Calculated properties

When pyrochlore-type In2Si2O7 is calculated with r2SCAN, the volumetric mass density is 6.298 g cm⁻³, the ⟨d_NN⟩ is 1.864 Å, the lattice parameter a is 9.432 Å and the mean distance between the silicon site and the 6 closest atoms is 1.797 Å. As measured, it has a = 9.413 Å (powder, X-ray diffraction). As measured, In2Si2O7 (C2/m) has a density of 5112 kg/m³.
When CaTiO2Se (Pmm2, #25) is calculated with LDA, the volumetric mass density is 4.341 g cm⁻³, the ⟨d_NN⟩ is 2.142 Å, the lattice parameter a is 3.827 Å, the b-axis lattice constant is 4.966 Å, the lattice parameter c is 4.003 Å and the mean distance between the calcium site and the 2 closest atoms is 2.766 Å.
We ran r2SCAN on Ni2Sn (P6_3/mmc, #194) and found that its volumetric mass density is 9.596 g cm⁻³, its ⟨d_NN⟩ is 2.506 Å, its lattice parameter a is 4.248 Å, its lattice parameter c is 5.228 Å and its mean distance between the tin site and the 11 closest atoms is 2.660 Å.
We ran PBEsol on NaLaAu4O8 (I-4) and found that its volumetric mass density is 9.550 g cm⁻³, its ⟨d_NN⟩ is 2.076 Å, its lattice parameter a is 6.087 Å, its lattice parameter c is 10.12 Å and its mean distance between the sodium site and the 8 closest atoms is 2.583 Å.
We ran PBEsol on Ba2SnGeF12 (C2/m, #12) and found that its volumetric mass density is 4.988 g cm⁻³, its ⟨d_NN⟩ is 2.006 Å, its lattice parameter a is 6.456 Å, its b-axis lattice constant is 7.435 Å, its lattice parameter c is 9.856 Å and its angle β between the conventional lattice vectors a and c is 102.4 deg.
When YInTeSe (R3m) is calculated with PBEsol, the volumetric mass density is 5.792 g cm⁻³, the ⟨d_NN⟩ is 3.003 Å, the lattice parameter a is 4.183 Å, the lattice parameter c is 23.29 Å and the mean distance between the indium site and the 3 closest atoms is 3.258 Å.
When TlTaSe4 (P-6m2, #187) is calculated with r2SCAN+D3(BJ), the volumetric mass density is 8.022 g cm⁻³, the ⟨d_NN⟩ is 2.706 Å, the lattice parameter a is 3.564 Å, the lattice parameter c is 13.19 Å and the mean distance between the thallium site and the 6 closest atoms is 2.789 Å.
We ran PBEsol on Cd2SSe (P4/mmm) and found that its volumetric mass density is 6.600 g cm⁻³, its ⟨d_NN⟩ is 2.764 Å, its lattice parameter a is 3.909 Å, its lattice parameter c is 5.531 Å and its mean distance between the cadmium site and the 6 closest atoms is 2.764 Å.
We ran PBE on Ca2InTaO6 (P4/mmm) and found that its volumetric mass density is 5.727 g cm⁻³, its ⟨d_NN⟩ is 2.138 Å, its lattice parameter a is 4.068 Å, its lattice parameter c is 8.266 Å and its mean distance between the calcium site and the 12 closest atoms is 2.909 Å.
We ran PBEsol on FeMnPdNi (Pmmm) and found that its volumetric mass density is 9.221 g cm⁻³, its ⟨d_NN⟩ is 2.582 Å, its lattice parameter a is 3.610 Å, its b-axis lattice constant is 3.693 Å, its lattice parameter c is 3.727 Å and its mean distance between the manganese site and the 12 closest atoms is 2.600 Å.
When MoS2 (P2_1/m, #11) is calculated with r2SCAN+D3(BJ), the volumetric mass density is 4.882 g cm⁻³, the ⟨d_NN⟩ is 2.405 Å, the lattice parameter a is 5.700 Å, the b-axis lattice constant is 3.207 Å, the lattice parameter c is 11.97 Å and the angle β between the conventional lattice vectors a and c is 95.36 deg. In experiments on MoS2 (molybdenite, P63/mmc), the density is 4.9982 g/cm³ (299 K, X-ray diffraction).
When AgLu2Ge2 (P4/mbm, #127) is calculated with PBE, the volumetric mass density is 9.652 g cm⁻³, the ⟨d_NN⟩ is 2.723 Å, the lattice parameter a is 7.043 Å, the lattice parameter c is 4.184 Å and the mean distance between the lutetium site and the 15 closest atoms is 3.287 Å.
When Pb3HgS4 (P3m1, #156) is calculated with r2SCAN, the volumetric mass density is 6.070 g cm⁻³, the ⟨d_NN⟩ is 2.701 Å, the lattice parameter a is 4.185 Å, the lattice parameter c is 17.14 Å and the mean distance between the lead site and the 4 closest atoms is 2.878 Å.
When Cs4HgNi3F12 (R-3m, #166) is calculated with r2SCAN, the volumetric mass density is 5.548 g cm⁻³, the ⟨d_NN⟩ is 2.239 Å, the lattice parameter a is 6.248 Å, the lattice parameter c is 30.18 Å and the mean distance between the mercury site and the 6 closest atoms is 2.320 Å.
We ran PBEsol on B3 AlP and found that its volumetric mass density is 2.350 g cm⁻³, its ⟨d_NN⟩ is 2.369 Å, its lattice parameter a is 5.471 Å and its mean distance between the aluminum site and the 4 closest atoms is 2.369 Å. Measurements on it find a density of 2.4 g/cm³ (cubic, 300 K) and a = 5.47 Å (300 K).
When HfPtS2Se2 (Imm2) is calculated with PBE, the volumetric mass density is 7.136 g cm⁻³, the ⟨d_NN⟩ is 2.485 Å, the lattice parameter a is 7.398 Å, the b-axis lattice constant is 7.534 Å, the lattice parameter c is 9.948 Å and the mean distance between the hafnium site and the 6 closest atoms is 2.628 Å.
When Ti4Cr2CN (P-3m1, #164) is calculated with PBEsol, the volumetric mass density is 5.417 g cm⁻³, the ⟨d_NN⟩ is 2.231 Å, the lattice parameter a is 2.924 Å, the lattice parameter c is 13.31 Å and the mean distance between the chromium site and the 12 closest atoms is 2.814 Å.
When HfGeO4 (Cmmm, #65) is calculated with PBEsol, the volumetric mass density is 7.983 g cm⁻³, the ⟨d_NN⟩ is 1.937 Å, the lattice parameter a is 6.500 Å, the b-axis lattice constant is 6.627 Å, the lattice parameter c is 3.043 Å and the mean distance between the germanium site and the 6 closest atoms is 1.933 Å.
We ran r2SCAN on Ba3SnTa2O9 (P63/mmc) and found that its volumetric mass density is 6.983 g cm⁻³, its ⟨d_NN⟩ is 2.168 Å, its lattice parameter a is 5.996 Å, its lattice parameter c is 15.84 Å and its mean distance between the tin site and the 6 closest atoms is 2.406 Å.
We ran PBE on Na2AlBZrO6 (R3m, #160) and found that its volumetric mass density is 3.076 g cm⁻³, its ⟨d_NN⟩ is 1.784 Å, its lattice parameter a is 5.552 Å, its lattice parameter c is 16.44 Å and its first-shell ⟨d⟩ at the Na site is 2.811 Å.
We ran PBEsol on Ga2NAs (P3m1, #156) and found that its volumetric mass density is 5.703 g cm⁻³, its ⟨d_NN⟩ is 2.091 Å, its lattice parameter a is 3.570 Å, its lattice parameter c is 6.023 Å and its mean distance between the arsenic site and the 4 closest atoms is 2.370 Å.
When TiFePd (Imma) is calculated with PBE (remark: doubtful), the volumetric mass density is 7.821 g cm⁻³, the ⟨d_NN⟩ is 2.595 Å, the lattice parameter a is 4.847 Å, the b-axis lattice constant is 5.230 Å, the lattice parameter c is 7.040 Å and the mean distance between the titanium site and the 16 closest atoms is 2.976 Å.
When ZnSc2O4 (Fd-3m, #227) (+1% biaxial strain in the (001) plane) is calculated with PBEsol, the volumetric mass density is 4.391 g cm⁻³, the ⟨d_NN⟩ is 2.045 Å, the distance from scandium to the closest atom in its first coordination shell is 2.096 Å, the maximum first-shell Sc–neighbour separation r_max is 2.110 Å and the out-of-plane strain normal to (001) is -1.011 %.
We ran PBE on Cu5CoSn2 (Pmm2, #25) and found that its volumetric mass density is 8.978 g cm⁻³, its ⟨d_NN⟩ is 2.606 Å, its lattice parameter a is 4.311 Å, its b-axis lattice constant is 5.387 Å, its lattice parameter c is 4.891 Å and its mean distance between the cobalt site and the 12 closest atoms is 2.707 Å.
We ran PBEsol on HgSnS2 (P4/mmm, #123) and found that its volumetric mass density is 7.303 g cm⁻³, its ⟨d_NN⟩ is 2.789 Å, its lattice parameter a is 3.953 Å, its lattice parameter c is 5.579 Å and its mean distance between the mercury site and the 6 closest atoms is 2.793 Å.
When RuCoNiAl6 (P-3m1, #164) (P-3m1 order with 33% unlike pairs) is calculated with PBEsol, the volumetric mass density is 4.578 g cm⁻³, the ⟨d_NN⟩ is 2.436 Å, the lattice parameter a is 4.014 Å and the lattice parameter c is 19.79 Å.
When Ta3Se2 (Aem2, #39) is calculated with PBE, the volumetric mass density is 9.603 g cm⁻³, the ⟨d_NN⟩ is 2.599 Å, the lattice parameter a is 7.608 Å, the b-axis lattice constant is 22.47 Å, the lattice parameter c is 5.671 Å and the first-shell ⟨d⟩ at the Se site is 2.627 Å.
We ran PBEsol on SnWO5 (Amm2, #38) and found that its volumetric mass density is 6.462 g cm⁻³, its ⟨d_NN⟩ is 1.902 Å, its lattice parameter a is 3.818 Å, its b-axis lattice constant is 3.806 Å, its lattice parameter c is 13.53 Å and its mean distance between the tin site and the 5 closest atoms is 2.019 Å.
When MgCd2ZnSe4 (Imm2) is calculated with r2SCAN, the volumetric mass density is 4.916 g cm⁻³, the ⟨d_NN⟩ is 2.540 Å, the lattice parameter a is 8.419 Å, the b-axis lattice constant is 8.460 Å and the lattice parameter c is 11.96 Å.
When W3GePb5 (Fmm2, #42) is calculated with PBE, the volumetric mass density is 13.89 g cm⁻³, the ⟨d_NN⟩ is 2.824 Å, the lattice parameter a is 5.070 Å, the b-axis lattice constant is 15.28 Å and the mean distance between the lead site and the 10 closest atoms is 3.172 Å.
When RuCu2Co2 (I4/mmm, #139) is calculated with PBEsol, the volumetric mass density is 10.00 g cm⁻³, the ⟨d_NN⟩ is 2.453 Å, the lattice parameter a is 2.517 Å, the lattice parameter c is 18.14 Å and the mean distance between the copper site and the 12 closest atoms is 2.566 Å.
When Pd3Ir3GeSi2 (P-6) is calculated with PBEsol, the volumetric mass density is 13.25 g cm⁻³, the ⟨d_NN⟩ is 2.442 Å, the lattice parameter a is 6.344 Å, the lattice parameter c is 3.684 Å and the mean distance between the iridium site and the 4 closest atoms is 2.427 Å.